DFT results

Task: estimate the r2SCAN+rVV10 result for Ag2ScCl7 [P-1, triclinic].
Answer: theoretical density 3.49 g/cm3, formation energy ΔEcp relative to the most competing phases 28 meV per atom and cohesive energy 3.30 eV per atom

Task: estimate the r²SCAN result for SrAl3Ge2 [C2/m, monoclinic].
Answer: magnetization M 0.00 μB/atom

Task: estimate the r2SCANh result for In2Te3 [P6122, hexagonal].
Answer: V/N 37.5 Å³ per atom
Measurements on In2Te3 (F-43m) find a volume of 35.18 Å³/atom (diffraction).

Task: estimate the an optimally tuned hybrid (PBE-based) result for Be3N2 [R-3c, rhombohedral].
Answer: theoretical Eg^dir − Eg (optimally tuned hybrid) 0.00 eV, tuned short-range exact-exchange admixture 27.0 % and spatial spread of the Wannier orbital on which the hybrid functional is tuned 1.37 Å²

Q: What does r²SCAN give for SrSc3As3 [C2/m, monoclinic]?
A: The formation energy is -1.38 eV per atom.

Q: What does r2SCAN+rVV10 give for Y2TiSnO6 [P21/m, monoclinic]?
A: The V/N is 14.0 Å³ per atom.

Task: estimate the r2SCAN+rVV10 result for HfMoO5 [P4/n, tetragonal].
Answer: formation energy -2.77 eV per atom

Q: What does r²SCAN give for the (001) surface of CaSc2Rh3 [P4/mmm]?
A: The surface energy per unit area is 1.19 J/m².

Q: What does r2SCAN+rVV10 give for SnSe2 [C2/m, monoclinic] (no spin)?
A: The formation energy is -0.32 eV per atom.
In the lab, SnSe2 (P-3m1) shows a formation enthalpy of -125 kJ/mol (298 K).

Q: What does r²SCAN give for TaOsIr [Pnma, orthorhombic]?
A: The bulk elastic modulus is 324 GPa.

Task: estimate the r²SCAN result for the (103) surface of SrMn2Co2Ge3 [P4mm].
Answer: surface energy per unit area 0.86 J/m²

Q: What does r²SCAN give for Ti2CoPd5 [I4/mmm, tetragonal]?
A: The formation energy is -0.52 eV per atom.

Task: estimate the r2SCAN+rVV10 result for Mn2TeCl2 [I-4m2, tetragonal].
Answer: formation energy -1.13 eV per atom

Q: What does G0W0 from r2SCAN give for half-Heusler TiPtGe (start: r²SCAN)?
A: The minimum direct gap from r²SCAN-based G₀W₀ is 2.06 eV and the difference between the direct and fundamental band gaps (G0W0 from r2SCAN) is 0.86 eV.

Q: What does r²SCAN give for HgSc2S4 [Fd-3m, cubic]?
A: The magnetization M is 0.00 μB/atom.

Task: estimate the r2SCAN+rVV10 result for Cu2Ni3S4 [I-42d, tetragonal].
Answer: V/N 15.2 Å³ per atom